Calculated properties

## chalcopyrite AgInSe2 [I-42d, #122], Mo substitutional on In, 1 in 8
TASK results
calculated largest Eg near the Fermi energy: 0.408 eV
calculated HOMO-LUMO gap: 0.021 eV
measured: undoped AgInSe2 (I-42d): band gap 1.2 eV (polycrystal, 295 K, optical transmittance)

## Cd2SSe [Cm, #8], neutral S on the Se site (site 2 of 2), 32-atom cell
DD-PBE0 results
calculated largest Eg near the Fermi energy: 1.893 eV
calculated HOMO-LUMO gap: 1.893 eV

## cubic In2Ge2O7, Mn substitutional on Ge, 1 in 8
PBE0 results
calculated largest Eg near the Fermi energy: 3.934 eV
calculated HOMO-LUMO gap: 3.934 eV
total spin magnetic moment of the cell: 3 μ_B
max. atomic spin moment ms: 2.764 μ_B
measured: undoped In2Ge2O7 (C2/m): band gap 4.43 eV

## baddeleyite-type TiO2, As substitutional on Ti, 25% As
LDA results
calculated largest Eg near the Fermi energy: 1.434 eV
calculated HOMO-LUMO gap: 0.000 eV
measured: undoped TiO2 (anatase, I41/amd): band gap 3.2 eV (bulk value)